Zr4GaSi (I422) by HSE -> average volume per atom 20 Å³ per atom
In2Al3P5 (I-4m2) by r²SCAN -> average volume per atom 22 Å³ per atom
CaAs2S3O (Cm) by GGA-PBEsol -> average volume per atom 22 Å³ per atom
Ti6MoSn (Pm-3) by GGA-PBEsol -> average volume per atom 17 Å³ per atom
HgZn3STe3 (R3m) by MACE-MPA-0 (machine-learned potential) -> average volume per atom 29 Å³ per atom
Hf4C3O (Cmmm) by r2SCAN+rVV10 -> average volume per atom 12 Å³ per atom
BaCaGa4O8 (Imm2), at 15 GPa by r²SCAN -> average volume per atom 12 Å³ per atom [measured: BaCaGa4O8 (Imm2) at ambient pressure: volume = 14.01 Å³/atom (293 K, diffraction)]
Hf3TiRh2 (P4mm) by GGA-PBEsol -> average volume per atom 17 Å³ per atom